Calculated properties

δ-titanium nitride; r2SCAN; V/N: 9.5 Å^3/atom [measured: volume 9.49 Å³/atom (diffraction)]
(11$\bar{2}$0) ordered AlP$_{0.5}$Sb$_{0.5}$ surface in P3m1, no. 156, thickness t = 4.1 Å; WC (remark: doubtful: it includes the strain energy of another functional's geometry); specific surface energy: 0.57 J m⁻²
(11$\bar{2}$0) Zn$_2$PI surface in P3m1, no. 156, thickness t = 4.0 Å; PBEsol; conduction band minimum below the vacuum level: 3.04 eV
(11$\bar{2}$0) MnFePt surface in P3m1, no. 156, thickness t = 3.9 Å; PET-OMat-S (machine-learned potential); specific surface energy: 1.95 J m⁻²
(110) ordered PbS$_{0.5}$Se$_{0.5}$ surface in P4mm, no. 99, thickness t = 18.4 Å; HSE06@PBE; theoretical E$_g$: 1.43 eV [measured: bulk PbS0.5Se0.5 (alloy, Fm-3m): band gap 0.33 eV (300 K)]
Mo6SnS8 in R-3, Cl substituting for S (3-fold site), 1 in 16; r2SCAN (remark: doubtful); electronic density of states near the Fermi level (within about 0.4 eV): 0.394 states/eV per atom
ZrSi2 in Cmcm, (110) surface, 3.6 Å film; r2SCAN; electron work function: 2.95 eV [measured: ZrSi2 (Cmcm): work function 3.9 eV (approximate mid-value of reported values)]
TaMoSe4 in Cm, neutral Mo vacancy, 36-atom cell; LDA; electronic density of states near the Fermi level (within about 0.4 eV): 0.420 states/eV per atom